DFT results

Task: estimate the HSE06 result for C₄H₄ILiO₅ in P2₁/c, No. 14.
Answer: calculated energy gap 3.54 eV

Q: What does r²SCAN give for YSc5Ga3 in P63/mcm (remark: metallic, and in good metals electrons carry most of the heat)?
A: The K/G is 1.65, the P-wave velocity V_P is 5.37 km/s, the v_t is 3.11 km/s, the average speed of sound is 3.45 km/s, the Debye characteristic temperature is 371 K and the lower limit of lattice thermal conductivity is 0.84 W m-1 K-1.

Task: estimate the r2SCAN+U result for LiMnV(PO₄)₃ in P1̄, No. 2.
Answer: size of the Mn NMR quadrupolar coupling C_Q 47.0 MHz, frequency of the uppermost Mn NQR line 14.0 MHz, EFG tensor eigenvalue V_zz for V -2.96 ×10²¹ V/m², asymmetry parameter η of the V EFG tensor 0.72, size of the V NMR quadrupolar coupling C_Q 3.72 MHz and frequency of the uppermost V NQR line 0.753 MHz

Q: What does r2SCAN+rVV10 give for Rb₃Ta₂AsS₁₁ in Cc, No. 9?
A: The average volume per atom is 25.8 Å³/atom.
Experimentally, it has a volume of 25.67 Å³/atom (100 K, diffraction).

Q: What does r2SCAN+U give for TlIn₂NpBr₆ in R3, No. 146?
A: The convex hull distance ΔE_hull is 52 meV atom⁻¹ and the density ρ is 4.79 g/cm³.

Q: What does r2SCAN+rVV10 give for NaTlUS3 in P21/m?
A: The U spin moment magnitude (with SOC) is 1.74 Bohr magnetons and the net μ_spin (SOC) is 1.88 μB per formula unit.

Task: estimate the r²SCAN result for ZrTa₂Ir₉ in P4/mmm, No. 123.
Answer: average Bader volume per Zr atom 10.9 Å³, average Bader volume per Ta atom 11.1 Å³ and average Bader volume per Ir atom 16.4 Å³

Q: What does r²SCAN give for SrYB12 in P4/mmm?
A: The hyperbolic window width is 0.13 eV and the interband ε_2 averaged over 800–2500 nm is 5.4.